Compound	Space group	System	measured	Functional	Remark	Highest Γ-point phonon frequency [1/cm]
CoSi (cobalt monosilicide)	Immm	-	CoSi (P213): highest zone-centre phonon 420 cm⁻¹ (single crystal, infrared reflectivity)	GFN1-xTB (tight binding)	without LO-TO splitting	478
β-molybdenum digermanide	-	uniaxial strain ∥ [001]: -0.8%	-	DFT-PBEsol	without LO-TO splitting	273
Hf2Ta3Pt	R-3m	-	-	DFT (r2SCAN)	without LO-TO splitting	245
Pd<sub>8</sub>Te	I4/mmm	uniaxially strained by +2% along [001], zero transverse strain	-	DFT-PBEsol	without LO-TO splitting	185